- rhombohedral AgInO2(01-12) covered by cubic HfC(100): r²SCAN+rVV10 (remark: this method failed a lab check: work of separation) work of separation 2.09 J/m²
- junction between Ba0.5Pb0.5Zr0.5Ti0.5O3 and LaScO3, pseudomorphic on LaScO3(001): a dielectric-dependent hybrid + SOC hole barrier from the first layer into the second 0.596 eV, theoretical first layer's gap 3.46 eV, theoretical second layer's gap 6.17 eV
- cubic Si(111) on a monoclinic BiVO4(110) substrate: r²SCAN+rVV10 with HSE06 band edges valence offset (film less substrate) 2.37 eV, conduction offset (film less substrate) 0.347 eV
- Ba3V2O8 (R-3m): G0W0 with spin-orbit coupling theoretical band gap 6.1 eV; vs experiment: band gap 3.8 eV (powder, diffuse reflectance)
- tetragonal Ca4Sb2O(001) on a cubic RbBr(100) substrate: r²SCAN+rVV10 with HSE06 band edges valence offset (film less substrate) 3.72 eV, conduction offset (film less substrate) -0.271 eV
- Ag deposited on Ga2AsSb(110): r²SCAN with HSE06 band edges (remark: this method failed a lab check: a barrier's change between two contacts on one III–V crystal; this method failed a lab check: a barrier's change between two nitrides or other such compounds on Si or Ge) electron barrier 0.224 eV, hole barrier 0.187 eV
- monoclinic Ba2TiO4(001) covered by hexagonal Sr(0001): r²SCAN+rVV10 shortest distance across 2.43 Å, interface dipole 2.21 eV
- cubic Cs2GeF6(111) on a cubic SrCl2(111) substrate, lattice match 2: r²SCAN+rVV10 with HSE06 band edges valence offset (film less substrate) -1.77 eV, conduction offset (film less substrate) 0.373 eV